Zr₂AlN₃(001) slab (I4/mmm, no. 139), 6.7 Å film by DFT (PBEsol) => vacuum work function 2.79 eV
RuRh(11-20) slab (R-3m, no. 166), 6.7 Å film by DFT (PBE) => vacuum work function 4.28 eV
NbTa2O6 (P-3m1), (10-10) surface, 6.3 Å film by r2SCAN meta-GGA => vacuum work function 4.12 eV
molybdenum (Mo) (Im-3m, no. 229), (110) facet, 4.5 Å film by r2SCAN+rVV10 => vacuum work function 4.48 eV [measured: work function = 4.95 eV ((110) face)]
face-centered cubic palladium(111) slab, 17.9 Å film by DFT (PBEsol) => vacuum work function 5.37 eV [measured: work function = 5.55 eV ((111) face)]
PdAg₂, thin film exposing the (001) face, about 9 Å thick ({110} on the underlying cubic axes), with Au for the outermost Ag by DFT-LDA => vacuum work function 5.48 eV
nickel (Ni), thin film exposing the (0001) face, about 10 Å thick, with Cu for the outermost Ni by r2SCAN meta-GGA => vacuum work function 4.98 eV
PtPb₄(101) slab (P4/nbm, no. 125), 4.4 Å film by DFT (PBE) => vacuum work function 3.87 eV